YAlCO (#186) | WC | heat of formation: -1.71 eV atom⁻¹
Fe2Ga3 (P-3m1) | r2SCAN | magnetic moment per atom: 0.90 μ_B/atom
MoRh (#123) | PET-OMAD-S (machine-learned potential) (remark: without LO-TO splitting) | top zone-centre optical mode: 201 cm^-1
Ba2CaH6 (#225) | vdW-DF3-opt2 | effective mass of electrons: 0.40 m_0
MoSiC2 (#31) | PBEsol | average volume per atom: 11.4 Å3/atom
BaAu (#166) | r2SCAN (remark: doubtful) | lowest zone-centre optic mode frequency (negative when imaginary): 41.83 cm^-1
BiSb3S6 (Cm) | PET-OMAD-S+D3(BJ) (machine-learned potential) | lowest zone-centre optic mode frequency (negative when imaginary): 51.78 cm^-1
alpha-LiIO3, +0.8% biaxial strain in the (0001) plane | PBEsol | strain energy: 0.387 meV atom⁻¹ | direction-averaged in-plane stress σ_ip (positive for tension): 0.963 GPa
BaLaNi2Sb2 (P-3m1) | PBEsol | heat of formation: -0.77 eV atom⁻¹
SrRhGa (P4/nmm), +1.5% biaxial strain in the (001) plane | r2SCAN+SOC | calculated bandgap energy: 0.00 eV
CuZn2Ge (#25) | r2SCAN | heat of formation: 0.17 eV atom⁻¹
PtS (P42/mmc), -1.5% uniaxial strain along [100] | WC | strain energy: 2.095 meV atom⁻¹ | σ (uniaxial, tension positive): -2.243 GPa
CaZn4O5 (#139) | PBEsol | K_0: 155 GPa
Gd2Si2O7 (#12), +0.75% biaxial strain in the (100) plane | HSE06 | magnetic moment per atom: 1.27 μ_B/atom
Ba2Ga2TaNbO10 (#2), -1.2% biaxial strain in the (001) plane | r2SCAN (remark: without LO-TO splitting) | top zone-centre optical mode: 878 cm^-1
Ti4Mo3Rh (#47) | r2SCAN | electronic density of states near the Fermi level (within about 0.2 eV): 1.153 states/eV per atom
Mg2PtSi (#194) | LDA | electronic density of states near the Fermi level (within about 0.2 eV): 0.249 states/eV per atom
NaLi2F3 (#71) | SevenNet-l3i5 (machine-learned potential) | heat of formation: -2.87 eV atom⁻¹
Be4Se3O (#215), -2% uniaxial strain along [110] | GFN1-xTB (tight binding) | strain energy: 3.281 meV atom⁻¹ | σ (uniaxial, tension positive): -3.662 GPa
Be2ZnCdSe4 (I-4) | r2SCAN+rVV10+SOC | average volume per atom: 20.7 Å3/atom
greenockite (CdS), +2% uniaxial strain along [0001] | PBEsol (remark: without LO-TO splitting) | top zone-centre optical mode: 291 cm^-1; vs expt.: CdS (F-43m): highest zone-centre phonon = 246 cm⁻¹ (film, 4.1 nm, 100 K, in situ resonant Raman)
K2Li2SnSe4 (C2/m) | PBEsol | heat of formation: -0.97 eV atom⁻¹
MgSnAs2 (#33) | DD-r2SCANH | calculated min. direct gap: 1.551 eV
TaMnIrNi (Pmmm) | r2SCAN+rVV10 | heat of formation: -0.43 eV atom⁻¹